Calculated properties

## monoclinic SnGe<sub>2</sub>O<sub>6</sub> (space group #5)
SevenNet-l3i5 (machine-learned potential) results
heat of formation: -1.52 eV/atom

## Sn2S3Se (space group Ima2), Ga substituting for Sn (next to 4 S and 2 Se), 1 in 8
RPBE results
remark: doubtful: it includes the strain energy of another functional's geometry
substitutional energy: 0.59 eV

## tetragonal CaBGeP(100) slab (space group #129), d<sub>slab</sub> = 10.0 Å
MS2 results
remark: doubtful: it includes the strain energy of another functional's geometry
surface energy: 0.70 J/m2

## monoclinic MgSnZn<sub>6</sub>O<sub>8</sub> (space group #8)
PBEsol results
heat of formation: -1.55 eV/atom

## Fe6PtNi (space group P4/mmm), neutral Pt-on-Ni antisite, 32-atom cell, from the pure elements
SevenNet-l3i5 (machine-learned potential) results
remark: doubtful: it relaxed to a cell whose proportions differ from the given one's by over 8%
ΔE<sub>f</sub>: 0.31 eV

## cubic Fe(111) slab (space group #225), d<sub>slab</sub> = 7.9 Å
WC results
remark: doubtful
work function: 5.26 eV
measured: Fe (Im-3m): work function = 4.81 eV ((111) face)

## HfTi3Si2Ge2 (space group Fmmm)
PBEsol results
mean separation ⟨d⟩ between hafnium and its 12 closest neighbors: 2.823 Å

## CaH2O2 (space group P-3m1)
LDA results
theoretical bandgap energy: 4.10 eV

## Te5Se (space group C2), Bi substituting for Se, 1 in 6
r²SCAN results
length of lattice vector a: 14.03 Å
lattice parameter b: 4.634 Å
c lattice constant: 7.901 Å
average distance from the dopant site to its 2 nearest neighbors: 2.952 Å
change in average atomic volume: -0.461 %

## Ba3AlAs3 (space group Cmce), K substituting for Ba (7-fold site), 1 in 12
PBEsol results
substitutional energy: 1.91 eV

## Hf2S3Se (space group P3m1), As substituting for S (site 3 of 3), 1 in 12
PBE+D3(BJ) results
remark: doubtful
total spin magnetic moment of the cell: 0.215 Bohr magnetons
highest spin moment of any atom: 0.039 Bohr magnetons

## zinc-blende ZnSe (space group F-43m), (110) surface, 6.1 Å film
HSE06@PBE results
theoretical bandgap energy: 2.83 eV
measured: bulk ZnSe (zincblende, F-43m): band gap = 2.7 eV (298 K)

## trigonal ordered In<sub>0.5</sub>Al<sub>0.5</sub>As(11-20) slab (space group #156), d<sub>slab</sub> = 10.4 Å
r²SCAN results
electron affinity χ: 3.86 eV

## 1T-HfS<sub>2</sub>, 2D sheet, 1L
LDA results
CBM effective mass: 0.40 m0

## rock-salt ScBi(001) slab, d<sub>slab</sub> = 5.9 Å
BLYP results
work function: 3.74 eV

## orthorhombic MgGeN<sub>2</sub>(010) slab, d<sub>slab</sub> = 16.6 Å
PBE results
electron affinity χ: 3.18 eV

## 3R-MoS<sub>2</sub>, 2D sheet, 1L
rev-vdW-DF2 results
ionization potential: 6.11 eV
measured: MoS2 (2H monolayer, P63/mmc): ionisation energy = 6.02 eV (monolayer, UPS)

## GaScAl2O6 (space group R3), Sn substituting for Sc, 1 in 4
PBEsol results
length of lattice vector a: 5.006 Å
c lattice constant: 13.26 Å
average distance from the dopant site to its 6 nearest neighbors: 2.221 Å
change in average atomic volume: 1.204 %

## tetragonal ordered Mg<sub>0.75</sub>Cd<sub>0.25</sub>Cu<sub>2</sub> (space group #115), neutral vacancy on the magnesium sublattice (VMg) (next to 12 Cu and 4 Mg), relative to the pure elements, supercell of 24 atoms
PET-OMAD-S (machine-learned potential) results
ΔE<sub>f</sub>: 1.75 eV

## trigonal ordered ZnS<sub>0.5</sub>Se<sub>0.5</sub> (space group #156), neutral vacancy on the sulfur sublattice (VS) (site 2 of 3), relative to the pure elements, supercell of 36 atoms
PET-OMat-S (machine-learned potential) results
ΔE<sub>f</sub>: 3.49 eV

## monoclinic Ta<sub>5</sub>NbC<sub>6</sub>(100) slab (space group #12), d<sub>slab</sub> = 9.4 Å
PBEsol results
work function: 4.10 eV

## orthorhombic RbKCu<sub>2</sub>O<sub>4</sub>(010) slab (space group #38), d<sub>slab</sub> = 11.7 Å
PBEsol results
electron affinity χ: 3.43 eV

## 2H-GaS, 2D sheet, 3L
PBE+D3(BJ) results
cleavage energy: 0.29 J/m2

## monoclinic Ga<sub>2</sub>Al<sub>3</sub>P<sub>3</sub>As<sub>2</sub>(010) slab (space group #8), d<sub>slab</sub> = 7.8 Å
PBEsol results
surface energy: 0.85 J/m2

## monoclinic TaNbO<sub>5</sub> (space group #6), neutral vacancy on the tantalum sublattice (VTa), calculated in a cell of 28 atoms
vdW-DF-C09 results
remark: doubtful: the moment doesn't fit the electron count, so bands are partly filled on this k-mesh
total spin magnetic moment of the cell: 4.556 Bohr magnetons
highest spin moment of any atom: 1.098 Bohr magnetons

## orthorhombic Ni<sub>2</sub>AlSb(110) slab (space group #25), d<sub>slab</sub> = 9.6 Å
PBE results
surface energy: 0.58 J/m2

## rhombohedral KLuS<sub>2</sub>(11-20) slab (space group #166), d<sub>slab</sub> = 8.0 Å
r²SCAN results
electron affinity χ: 1.90 eV

## trigonal InGa<sub>2</sub>PAs<sub>2</sub>(11-20) slab (space group #156), d<sub>slab</sub> = 10.3 Å
r²SCAN results
ionization potential: 5.22 eV

## Ru2FePb (space group Fm-3m)
PET-OMat-S (machine-learned potential) results
heat of formation: 0.39 eV/atom

## monoclinic Ga<sub>4</sub>PN<sub>3</sub> (space group #8)
PET-OMAD-S (machine-learned potential) results
heat of formation: -0.07 eV/atom

## β-MoB<sub>2</sub>(11-20) slab, d<sub>slab</sub> = 6.0 Å
LDA results
work function: 5.23 eV

## orthorhombic In<sub>2</sub>Al<sub>2</sub>AsPSb<sub>2</sub> (space group #25), tin substitutional on aluminum (SnAl) (next to 2 P and 2 Sb), doped with 25% tin
LAK results
remark: doubtful: the moment doesn't fit the electron count, so bands are partly filled on this k-mesh
total spin magnetic moment of the cell: 0.502 Bohr magnetons
highest spin moment of any atom: 0.119 Bohr magnetons